DFT results

(100) KMgBi surface (P4/nmm), 12.2 Å thick layer / r2SCAN / computed energy band gap 0.81 eV; vs observed: bulk KMgBi (P4/nmm): band gap 0.02 eV (single crystal, 5.2 K, scanning tunnelling spectroscopy)
Ni3Sn4 (C2/m), (001) surface, 5.0 Å film / PET-OMat-S (machine-learned potential) / surface energy per unit area 0.79 J m⁻²
rutile MnF₂, neutral Mn vacancy defect (v_Mn), simulation box of 24 atoms / PBEsol (remark: doubtful: the moment doesn't fit the electron count, so bands are partly filled on this k-mesh) / net spin magnetic moment per cell 3.928 μB / highest spin moment of any atom 4.053 μB
CoPt (Pmma) / PBEsol / formation energy from the elements -0.06 eV atom⁻¹; vs observed: CoPt (P4/mmm): formation enthalpy -25 kJ/mol, or -0.13 eV/atom (thermochemical compilation)
Sn₄S₃Se₅ (P1) / r²SCAN+D3(BJ) / unit-cell edge length a 3.766 Å / b 6.520 Å / unit cell dimension c 12.81 Å
Ru₃IrO₈ (R3̄), F-on-O substitution (F_O) (next to 3 Ru), 1 out of 16 / PBE / unit-cell edge length a 6.955 Å / unit cell dimension c 8.432 Å / average of the 3 shortest interatomic distances from the doping site 2.103 Å / relative variation of the volume per atom 1.030 %
(112̄0) Al₅PAs₄ surface (R3m), 6.0 Å thick layer / PBEsol / surface energy per unit area 0.89 J m⁻²
TiTaRu2 (P4/mmm), (110) surface, 6.5 Å film / LDA / E_vac − EF 4.87 eV
r-TiAl₂ / PET-MAD-S 1.6 (machine-learned potential) / volume per atom 15.7 Å3/atom; vs observed: TiAl2 (Cmmm): volume 16.09 Å³/atom (diffraction)
Lu₂Pd₂Pb (P4/mbm) / PET-OMat-S (machine-learned potential) / formation energy from the elements -0.84 eV atom⁻¹
rock-salt NaF (Fm-3m) / PBEsol / unit-cell edge length a 4.629 Å; vs observed: a = 4.628 Å (villiaumite, annealed)
(112̄0) HfZrTi₂N₄ surface (R3̄m), 7.8 Å thick layer / PBEsol / average DOS within approximately ±0.2 eV of the Fermi level 0.539 states/eV per atom
fluorite-type Al₂Cu / PBE+D3 / average DOS within approximately ±0.2 eV of the Fermi level 0.278 states/eV per atom / average electron speed at the Fermi level 11.71 10⁵ m/s
HfSTe (P3m1), sheet, 2 layers / PBE+D3(BJ) (remark: doubtful) / E_vac − EF 4.63 eV
Mn₃Sn (P6₃/mmc), Sb-on-Sn substitution (Sb_Sn), 1 out of 6 / SevenNet-l3i5 (machine-learned potential) / substitutional energy -0.25 eV
CuPt-ordered InGaP₂, Pb-on-In substitution (Pb_In), 1 out of 7 / PBE (remark: doubtful) / net spin magnetic moment per cell 0.411 μB / highest spin moment of any atom 0.044 μB